Computed values

| formula | symmetry | case | functional | remark | result | experiment |
|---|---|---|---|---|---|---|
| AgCs2Cl | Cmcm | - | r2SCAN | - | formation energy from the elements -1.1 eV per atom | - |
| WSnSe4 | P2/m | - | SG4 | - | density of electronic states g(E) within roughly 0.2 eV on either side of the Fermi level 0.379 states/eV per atom | - |
| NiRuNbHf | P4mm | - | SevenNet-l3i5 (machine-learned potential) | - | lowest zone-center optical phonon frequency (negative if imaginary) 37.83 cm⁻¹ | - |
| NpI3 | P63/m | - | PBEsol+U | not the ground state | average volume per atom 37 Å3/atom | - |
| CaPb2Te3 | Immm | -0.5% uniaxial strain along [010] | PET-OMat-S (machine-learned potential) | - | total energy per atom referenced to zero strain 0.251 meV atom⁻¹; applied uniaxial stress (σ > 0 for tension) -0.474 GPa | - |
| Ti2FeCu | P4/mmm | - | r²SCAN-L | - | formation energy from the elements -0.2 eV per atom | - |
| RhSeSO8 | Cm | - | rev-vdW-DF2 | - | highest spin moment of any atom 0.523 μ_B | - |
| MoFe3B4 | Cc | - | r2SCAN | - | average volume per atom 9 Å3/atom | - |
| SnBa3S4 | P4/mmm | - | mBJ | - | electron band mass 0.28 m_e | - |
| CdFe2Mn | P4/mmm | - | LDA | doubtful; without LO-TO splitting | highest phonon wavenumber at q = 0 (without LO–TO splitting) 293 cm⁻¹ | - |
| PbP | R-3m | - | LDA | - | average volume per atom 27 Å3/atom | - |
| LaSiBi2 | P4/mmm | - | PET-OMat-S (machine-learned potential) | - | second-order elastic constant C44 18.99 GPa; Voigt-Reuss-Hill Poisson ratio ν_VRH 0.366; polycrystalline longitudinal elastic wave velocity v_l 2.952 km s⁻¹; v_t (polycrystal) 1.358 km s⁻¹; Debye temperature from elastic wave velocities 149.9 K | - |
| Zn2Cd4MgTe7 | Imm2 | ε_[100] = -2%, uniaxial | r2SCAN | - | harmonic mean of the directional hole effective masses 0.266 m_e; total energy per atom referenced to zero strain 2.074 meV atom⁻¹; applied uniaxial stress (σ > 0 for tension) -0.958 GPa | - |
| gallium selenide (GaSe) | Fm-3m | - | LDA | - | bulk modulus B 74 GPa | GaSe (P-6m2): bulk modulus = 28.6 GPa (the Reuss average, which is a lower bound, from measured elastic constants) |
| Cu6Co3TiZr2 | Fmmm | (001) in-plane biaxial strain of -0.8% | PBEsol | - | density of electronic states g(E) within roughly 0.4 eV on either side of the Fermi level 0.391 states/eV per atom; total energy per atom referenced to zero strain 1.132 meV atom⁻¹; mean in-plane stress σ_∥ (positive = tensile) -1.648 GPa | - |
| Ba2NCl | R-3m | - | vdW-DF2 | - | average volume per atom 30 Å3/atom | - |
| RuGe4 | P3121 | - | PET-OMat-S (machine-learned potential) | - | Hill-averaged shear modulus G_H 47.92 GPa; modulus of elasticity (Hill average) 123.7 GPa; second-order elastic constant C11 151.2 GPa; second-order elastic constant C12 68.34 GPa; second-order elastic constant C13 67.46 GPa; second-order elastic constant C33 180.9 GPa | - |
| ZnCd3S3Te | P3m1 | - | r²SCAN0 | - | calculated minimum direct band gap 1.545 eV | - |
| PbSn3Te4 | Pm-3m | at p = 1.5 GPa | M08-HX | - | calculated minimum direct band gap 2.603 eV | - |
| SnZrTe4 | Imm2 | - | r2SCAN | - | calculated band gap 0.0 eV | - |
| PbRhF6 | R-3m | - | SevenNet-0 (machine-learned potential) | without LO-TO splitting | highest phonon wavenumber at q = 0 (without LO–TO splitting) 564 cm⁻¹ | - |
| AlCuW | Imma | - | HSE06 | doubtful: it includes the strain energy of another functional's geometry | formation energy from the elements -0.1 eV per atom | - |
| magnesium telluride (MgTe) | Fm-3m | ε_[001] = -0.5%, uniaxial | PBEsol | - | average volume per atom 26 Å3/atom | unstrained MgTe (P63mc): volume = 32.42 Å³/atom (diffraction) |
| C8H6O4 | P-1 | at p = 4 GPa | r²SCAN+rVV10 | - | average volume per atom 8 Å3/atom | C8H6O4 (P-1) at ambient pressure: volume = 9.85 Å³/atom (298 K, diffraction) |